Simulation summary

Within r2SCAN, Na3LiCrO4 [P-1] is found to have a maximum spin magnetic moment on a single atom of 1.840 μB.
Within revPBE+D3(BJ), Au<sub>3</sub>Cd [P6<sub>3</sub>/mmc] is found to have an average volume per atom of 17.5 Å^3/atom. In the lab, Au3Cd (P4/mmm) shows a volume of 17.46 Å³/atom (diffraction).